Simulation summary

- V2NbGa2 in P4/mbm: SevenNet-0 (machine-learned potential) (remark: doubtful: it relaxed to a cell whose proportions differ from the given one's by over 8%) atomic volume 15.2 Å^3/atom
- Co<sub>4</sub>Ni in Immm, under biaxial strain of +1% in the (100) plane: EAM (force field) atomic volume 11.8 Å^3/atom
- NiPtSn8 in C222: r2SCAN atomic volume 23.4 Å^3/atom
- Zr<sub>2</sub>PtSi<sub>2</sub> in Immm: PET-OMat-S (machine-learned potential) atomic volume 17.1 Å^3/atom
- VGaF<sub>3</sub> in Pm-3m, under biaxial strain of +2% in the (001) plane: SevenNet-0 (machine-learned potential) atomic volume 15.2 Å^3/atom
- Ga<sub>2</sub>Al<sub>6</sub>N<sub>4</sub>Sb<sub>3</sub>As in Cm: PET-OMAD-S (machine-learned potential) atomic volume 17.9 Å^3/atom
- VNi2Si3 in P-4m2: PBEsol atomic volume 13.1 Å^3/atom
- HfZrAg8 in C2/m: r2SCAN atomic volume 18.0 Å^3/atom
- Ca<sub>2</sub>Al<sub>2</sub>O<sub>5</sub> (dicalcium aluminate) in Ima2: rigid-ion Morse (force field) atomic volume 11.2 Å^3/atom
- ordered Zr<sub>0.75</sub>Hf<sub>0.25</sub>O<sub>2</sub> in Pmm2: PBEsol atomic volume 11.0 Å^3/atom
- Sc4RuAu2Ga in R-3m: PBEsol atomic volume 18.0 Å^3/atom
- PbCd<sub>3</sub>S<sub>4</sub> in Pm: PBEsol atomic volume 26.6 Å^3/atom
- TiSn<sub>2</sub>Pt<sub>2</sub>Se<sub>10</sub> in P3m1, uniaxially strained by +2.4% along [1-100]: vdW-DF2 atomic volume 26.9 Å^3/atom
- BiNiO<sub>3</sub> (bismuth nickelate) in R3c: PET-OMAD-S (machine-learned potential) atomic volume 11.1 Å^3/atom
- SiO<sub>2</sub> (silica) in Cc: r2SCAN atomic volume 15.1 Å^3/atom; vs lab value: volume 14.65 Å³/atom (diffraction)
- ordered Sn<sub>0.5</sub>Si<sub>6.5</sub>Pb in P-42m: GFN1-xTB (tight binding) atomic volume 24.6 Å^3/atom